First-principles data

α-tin monoselenide (Pnma), 2D slab, 3-layer / rev-vdW-DF2 / electron affinity 3.80 eV; vs experiment: SnSe (orthorhombic (GeS-type, Pnma)): electron affinity 4.03 eV ((100) face, photoemission plus optical absorption)